Computed values

zinc-blende GaP(110) surface (F4̄3m), 9.7 Å film | WC | conduction band minimum below the vacuum level: 4.4 eV [measured: electron affinity = 3.74 eV ((110) face, photoemission ionisation energy less the band gap)]
ordered ZnSe₀.₅Te₀.₅ (P3m1) | DFT-PBEsol | E_form: -0.5 eV/atom
TaSiC2 (P3m1), neutral Si-on-Ta antisite (site 2 of 2), 32-atom cell | DFT-PBE | average nearest-neighbor outward relaxation at the defect site: -0.193 angstrom | maximum displacement of a host atom from its unrelaxed position: 0.214 angstrom
Ba₂F₂BrI (P4mm) | HSEsol | theoretical E_gap: 5.2 eV